First-principles data

Task: estimate the HSE06+D3 result for BTeS (P-1, No. 2).
Answer: theoretical band gap 1.5 eV

Q: What does HSE06 give for the (001) surface of K2PuCl6 (C2/m) (12.0 Å film)?
A: The theoretical band gap is 3.1 eV.

Task: estimate the evGW0@r²SCAN result for Rb2SrZn2Se3S (Cm, No. 8).
Answer: theoretical band gap 3.3 eV

Task: estimate the r2SCAN result for a (101)-oriented Cs2VCl4Br2 surface (I4/mmm, No. 139) (11.9 Å film).
Answer: theoretical band gap 0.6 eV

Task: estimate the HSEsol result for vacancy-ordered double perovskite cesium zirconium chloride.
Answer: theoretical band gap 5.0 eV
As measured, Cs2ZrCl6 (Fm-3m) has an optical gap of 4.77 eV (nanostructure, UV-visible absorption onset).

Task: estimate the HISS result for a (001) film of Fe4Al3 (about 10 Å thick ({100} on the underlying cubic axes), with Ga for the outermost Al).
Answer: theoretical band gap 0.0 eV

Q: What does HSE06 give for the (100) surface of In2AlPAs2 (I-4m2) (8.3 Å film)?
A: The theoretical band gap is 1.8 eV.

Q: What does PBEsol give for TiCoGe (Cmc21, No. 36)?
A: The theoretical band gap is 0.0 eV.

Task: estimate the HSEsol result for a (010)-oriented ordered Hg0.5Zn0.5Te surface (Pna21, No. 33) (8.9 Å film).
Answer: theoretical band gap 2.0 eV

Task: estimate the HSE06 result for a (100)-oriented AgSbS surface (Pnma, No. 62) (12.3 Å film).
Answer: theoretical band gap 1.0 eV

Task: estimate the HISS result for K2AgAuSeS (Cm, No. 8).
Answer: theoretical band gap 1.7 eV

Task: estimate the HSE06 result for NbRhAs (Pnma, No. 62).
Answer: theoretical band gap 0.0 eV

Task: estimate the HSE06 result for a (0001)-oriented TaRu3 surface (R-3m, No. 166) (15.4 Å film).
Answer: theoretical band gap 0.0 eV

Task: estimate the HISS result for the (010) surface of Pb5HgTe6 (C2/m) (13.5 Å film).
Answer: theoretical band gap 1.5 eV

Q: What does HSE06 give for the (110) surface of Nb3IrPt2 (P4/mmm) (4.0 Å film)?
A: The theoretical band gap is 0.0 eV.

Task: estimate the r2SCAN result for ordered Cs0.5Rb0.5InO (P1, No. 1).
Answer: theoretical band gap 1.1 eV